GW (G0W0 from PBE) predicts that VIrSi (F4̄3m) has a computed Eg^dir of 1.676 eV.
GGA-PBE gives GaAl₂PAs₂ (P3m1) (P = 6 GPa) a computed Eg^dir of 1.798 eV.
PW91 predicts that a 2D sheet of MoVS₄ (uniaxial strain of -1.6% in the sheet plane, transverse to the shortest primitive vector) has a density of states within about 0.2 eV of the Fermi energy of 0.527 states/eV per atom.
GGA-PBE gives thortveitite-type manganese pyrovanadate (uniaxial ε_[100] = +3%, ε⊥ = 0) a magnetic moment of 0.91 μ_B/atom.
GGA-PBEsol gives Au₃CuNi₂Sn₂ (Amm2) (under uniaxial strain of -2.4% in the [100] direction) a density of states within about 0.2 eV of the Fermi energy of 0.476 states/eV per atom, an elastic strain energy of 2.360 meV/atom and a stress along the uniaxial loading direction (positive for tension) of -2.014 GPa.
GGA-PBEsol predicts that wurtzite beryllium oxide (P6₃mc) (+0.8% (101̄0) biaxial strain) has a lowest zone-center optical phonon frequency (negative if imaginary) of 320.2 cm-1.
GGA-PBEsol gives L10 NbIr a lattice constant a of 2.839 angstrom, a c lattice constant of 3.859 angstrom, a mass density of 15.22 g/cm^3 and a mean NN distance of 2.785 angstrom. In the lab, it shows a = 2.85, c = 3.861 Å (diffraction) and a density of 15.2 g/cm³ (L1_0).
GGA-PBEsol gives hexagonal close-packed lanthanum a density of states within about 0.2 eV of the Fermi energy of 1.824 states/eV per atom and a mean Fermi velocity ⟨vF⟩ of 3.588 10⁵ m/s.
GGA-PBEsol gives Ru₅Ni₃ (Pmm2) (-1.2% (001) biaxial strain) a density of states within about 0.2 eV of the Fermi energy of 1.181 states/eV per atom, an elastic strain energy of 6.021 meV/atom and an average in-plane stress (tensile positive) of -6.556 GPa.
GGA-PBE gives Sc5In2N7 (C2/m) a mh* (harmonic average over directions) of 0.531 m_e.
GGA-PBE gives ZrNb₂TiSi₄ (Pmm2) an E_form of -0.42 eV/atom.
DFT-LDA predicts that germanium monoxide (GeO) (Pmn2₁) has an electron band mass of 0.38 m_e.